Simulation summary

LDA predicts that a neutral Zn vacancy in a sheet of MgZnBi (24-atom cell) (remark: doubtful) has a work function of 4.4 eV.

GAM gives a P-on-Te substitution (site 3 of 3) in a sheet of Sb4STe5 (1 out of 10) a largest spin moment on one atom of 0.158 μB.

HSE03 gives Mn5FeGe3 (space group P63/mcm) a density of states within about 0.4 eV of the Fermi level of 0.343 states/eV per atom, a spin polarisation near the Fermi level of -47.24 % and a largest spin moment on one atom of 3.568 μB.

LDA gives a neutral Ta-on-W antisite (site 2 of 2) in TaW3Se8 (space group Imm2) (24-atom cell) a density of states within about 0.4 eV of the Fermi level of 0.336 states/eV per atom.

WC predicts that a Sr2Ca2Bi2S(100) slab (space group I4/mmm) (film thickness 5.2 Å) has an ionization energy of 3.1 eV.

HSE06 predicts that a Ba-on-La substitution in LaGa2Al2 (space group I4/mmm) (1 out of 9) has a density of states within about 0.4 eV of the Fermi level of 0.379 states/eV per atom.

PBEsol predicts that a Hf-on-Ca substitution in BaCaPt2Ga2 (space group P-3m1) (1 out of 4) has a substitution energy of -0.3 eV.

BEEF-vdW gives Ni substituting for Pt in PtAu (space group R-3m) (1 in 16) a substitution energy of 0.3 eV.

HSEsol predicts that a zircon DyVO4(110) slab (film thickness 5.0 Å) (remark: doubtful: it includes the strain energy of another functional's geometry) has a surface energy of 0.7 J/m2.

PBEsol predicts that HfZr7Fe2Ni2As4 (space group Cm) has a formation energy of -0.8 eV/atom.

r²SCAN predicts that HfPdCuSi2 (space group I-4m2) has a computed band gap of 0.0 eV.

PBEsol predicts that FeCoPd2P2 (space group P-4m2) has a volume of 12 Å³/atom.

PBEsol gives BaGdO3 (space group R-3c) a lattice constant a of 6.154 Å, a lattice constant c of 14.80 Å, a density of 7.034 g/cm³, a mean distance to the nearest neighbour of 2.295 Å and a shortest distance between two atoms of 2.199 Å.

LDA predicts that a Sb-on-Si substitution (next to 3 Co, 5 Hf and 1 Si) in Hf3CoSi3 (space group C2/m) (8.33% Sb-doped) (remark: doubtful: the average over energy may be far from the value at the Fermi level itself, and can even change the other way) has a density of states within about 0.4 eV of the Fermi level of 0.537 states/eV per atom.

r²SCAN gives the neutral Mn self-interstitial in rosiaite-type MnSb2O6 (27-atom supercell) a computed widest gap near the Fermi level of 0.901 eV and a computed gap between filled and empty levels of 0.901 eV. Experiment gives MnSb2O6 (P321) a band gap of 1.78 eV (nanostructure, photoacoustic spectroscopy).

SevenNet-l3i5 (machine-learned potential) predicts that a Pd3Cu2In(010) slab (space group Cmmm) (film thickness 6.2 Å) has a surface energy of 0.9 J/m2.

r²SCAN predicts that a (010)-oriented film of AuAsTe (around 8 Å in thickness, indices relative to the ordered structure's axes, outermost As exchanged for P) has a work function of 4.9 eV.

HSE06 gives HfGe6C7 (space group Imm2) a computed band gap of 2.1 eV.

optB88-vdW predicts that a neutral missing Hf atom in HfAgZn (space group P4/nmm) (24-atom supercell) has a density of states within about 0.4 eV of the Fermi level of 0.542 states/eV per atom.

r²SCAN predicts that Sn3Ge4 (space group Cm) has a lattice constant a of 7.432 Å, a lattice constant b of 4.291 Å and a lattice constant c of 24.73 Å.

r²SCAN gives the neutral Ag self-interstitial in Au3Ag2 (space group P4/m) (30-atom supercell) a largest shift of a host atom of 1.193 Å.

TASK gives a P-on-O substitution (site 1 of 3) in NaH3N2C2O3 (space group P21/m) (1 out of 12) a net spin moment of the cell of 1.002 μB and a largest spin moment on one atom of 0.454 μB.

N12 gives Y2ScIrGa3SnGe (space group Pm) a computed band gap of 0.0 eV.

r2SCAN+D3(BJ) gives AlInGa4Te3S3 (space group Cm) (remark: doubtful) a hole mass (harmonic mean over directions) of 0.344 m_e.